Computed values

When the indium gallium nitride InGa2N3 (Cm) (-2% biaxial strain in the (100) plane) is calculated with PBE, the computed lowest direct bandgap is 0.601 eV.

When KY2AgO4 (C2/m) (-2.4% biaxial strain in the (010) plane) is calculated with HSE06@PBE, the computed energy band gap is 3.75 eV.

When Ruddlesden-Popper Sr2HfO4 (I4/mmm) is calculated with PBEsol (remark: without LO-TO splitting), the maximum zone-center phonon frequency (no LO-TO splitting) is 624 cm^-1.

We ran HSE06@PBE on CsNaCl2 (R-3m) and found that its computed energy band gap is 5.86 eV.

When Cd6S2Se3Te (P3m1) is calculated with LDA, the V/N is 26.9 A^3/atom.

When zinc germanium nitride (R3m) (+0.8% biaxial strain in the (0001) plane) is calculated with PBEsol, the unit-cell parameter a is 3.209 Å, the unit cell dimension c is 15.69 Å, the theoretical density is 5.911 g/cm³, the ⟨d_NN⟩ is 1.879 Å, the shortest N–X distance (X in the first shell) is 1.783 Å and the largest N–ligand distance in the first coordination shell is 2.082 Å.

We ran PBE on intermetallic AgNi3In2 (P-6m2) and found that its V/N is 17.3 A^3/atom.

We ran revPBE+D3(BJ) on Mg3SSe2 (I-4m2) and found that its V/N is 24.9 A^3/atom.

When a sheet of TiVO4 (+0.8% biaxial strain in its plane) is calculated with PBE, the work function Φ is 6.35 eV.

We ran LDA on a two-dimensional (2D) nanosheet of SnGeSeTe (+0.8% uniaxial strain along a shortest lattice vector) (remark: doubtful) and found that its IP is 4.18 eV.

When CeMo2CSi2 (P4/mmm) is calculated with r2SCAN (remark: doubtful), the near-Fermi-level density of states (DOS, window half-width ≈ 0.2 eV) is 0.725 states/eV per atom.

When CdSbInS4 (I-4) (on the lattice of CdSbGaS4) is calculated with PBE, the computed energy band gap is 0.39 eV.

We ran rev-vdW-DF2 on hcp Sn (P63/mmc) and found that its frequency of the lowest Γ-point optical mode (negative values denote imaginary frequencies) is 27.26 cm^-1.

We ran PBE on intermetallic Co2AuBi (P21) (at 4 GPa) and found that its computed energy band gap is 0.00 eV.

When HfZrO4 (P-4m2) (+1.6% biaxial strain in the (001) plane) is calculated with PET-OMat-S (machine-learned potential), the strain-induced change in total energy is 9.782 meV per atom and the mean in-plane stress σ_∥ (positive = tensile) is 8.346 GPa.

When lithium hexafluorostannate (P-31m) is calculated with PBE, the theoretical density is 4.031 g/cm³, the ⟨d_NN⟩ is 2.021 Å, the unit-cell parameter a is 5.033 Å, the unit cell dimension c is 4.629 Å and the mean distance between the tin site and the 6 closest atoms is 2.013 Å. Experiment gives it a = 4.95, c = 4.56 Å (α, Li2ZrF6 type, low-temperature phase).

We ran PBE on the titanium bismuth aluminum oxide TiBiAl2O6 (P4/mmm) and found that its net spin moment is 0.10 μB/atom.

We ran r2SCAN on a two-dimensional (2D) nanosheet of platinum diselenide (+3% biaxial strain in its plane) and found that its E_vac − E_CBM is 4.54 eV.

We ran PBE on intermetallic FePtNi6 (P4/mmm) (+1% uniaxial strain along [110]) and found that its V/N is 11.7 A^3/atom.

We ran PBE on the strontium copper oxide SrCu2O2 (I41/amd) (+3% biaxial strain in the (001) plane) and found that its strain-induced change in total energy is 5.108 meV per atom and its mean in-plane stress σ_∥ (positive = tensile) is 2.148 GPa.

We ran PBE on Ti2CN (P4/mmm) (+1% biaxial strain in the (100) plane) and found that its unit cell dimension c is 4.331 Å, its theoretical density is 5.051 g/cm³, its ⟨d_NN⟩ is 2.150 Å, its shortest Ti–X distance (X in the first shell) is 2.150 Å, its largest Ti–ligand distance in the first coordination shell is 2.166 Å and its relative change in the (100) interplanar spacing is -0.530 %.

We ran r2SCAN on the magnesium zinc oxide MgZn2O3 (Cm) (+2.4% biaxial strain in the (100) plane) and found that its computed energy band gap is 1.84 eV. As measured, MgZn2O3 (alloy, P63mc) has a band gap of 3.99 eV (film, optical transmission).

When the hafnium zirconium oxide Hf3ZrO8 (Amm2) is calculated with HSE06@PBE, the computed energy band gap is 6.38 eV.

We ran PBEsol on tetracobalt nitride (P-43m) and found that its E_form is 0.21 eV per atom.